Calculated properties

crystal, symmetry, system, theory, remark, result, experiment
orthorhombic SrSnO3, "Pnma, no. 62", -, "r2SCAN (on a learned potential's structures, which DFT didn't relax again where its forces were small, with any size correction from that potential's own relaxations)", -, copper interstitial migration energy along the most favorable pathway 0.957 eV, -
defect chalcopyrite HgGa2S4, I-4, (100) surface, r2SCAN+rVV10, -, surface energy σ 0.62 J m-2, -
FeCo4Al3 (110), "Im-3m, no. 229", -, r²SCAN, -, surface energy σ 2.37 J m-2, -
BaPd2Zn3, "P6/mmm, no. 191", -, r2SCAN+rVV10, -, bulk modulus B 84 GPa, -
rocksalt GeSe, "Fm-3m, no. 225", start: HSE06, G0W0@HSE06, -, minimum direct G0W0 band gap (HSE06 starting point) 0.16 eV; difference between the lowest direct and fundamental band gaps (E_dir − Eg) from G₀W₀ on top of HSE06 0.00 eV, "GeSe (orthorhombic layered, Pnma): smallest direct gap 1.21 eV (300 K, photoreflectance)"
Sc5In6, "P4/mmm, no. 123", -, GGA-PBEsol, the magnetic order is undecided, highest magnetic moment on any atom 0.27 μ_B; saturation magnetisation μ_0M_s 0.01 T; absolute value of the spin polarization at EF 3 %; energy gain of the FM state over the most stable alternative spin configuration -3 meV per magnetic atom, -
Sr8Pt7SnTe8O48, "P312, no. 149", -, r2SCANh, -, magnetic moment 0.00 μ_B/atom, -
Al15Si8SbSe8, C2, -, r2SCANh, -, formation enthalpy -0.34 eV atom⁻¹, -